DFT results

Crystal	Space group	Case	Functional	Mean atomic volume [Å³ per atom]	experimental value
PbSi7C8	P3m1	-	PET-OMat-S (machine-learned potential)	11.4	-
CdHgTe2	P3m1	-	PET-OMAD-S (machine-learned potential)	34.4	-
wurtzite InN	P63mc	-	WC	15.4	volume 15.39 Å³/atom (diffraction)
NbC	P63/mmc	-	DFT (PBE)	11.9	NbC (Fm-3m): volume 11.16 Å³/atom (diffraction)
BaLa2Cu2O6	I4/mmm	-	DFT (PBE)	14.4	-
Cd2SbBr	P3m1	-	SevenNet-0 (machine-learned potential)	36.2	-
rhombohedral elemental antimony	-	-1% strain applied along the [11-20] axis	PET-MAD-S 1.6 (machine-learned potential)	31.6	unstrained Sb (R-3m): volume 29.99 Å³/atom (78 K, diffraction)
Zn2SSe	P63mc	-	DFT (PBE)	21.9	-
Zn2Hg2Se3Te	Pm	-	PET-MAD-S 1.6+D3(BJ) (machine-learned potential)	26.9	-
Al2PAs	P-4m2	-1% strain applied along the [110] axis	MACE-MPA-0 (machine-learned potential)	21.9	-
zinc-blende ZnS	F-43m	+0.5% (111) biaxial strain	CHGNet 0.3.0 (machine-learned potential)	20.3	unstrained ZnS (F-43m): volume 19.09 Å³/atom (diffraction)
Cs2PdI6	Fm-3m	-	DFT (r2SCAN)	42.6	-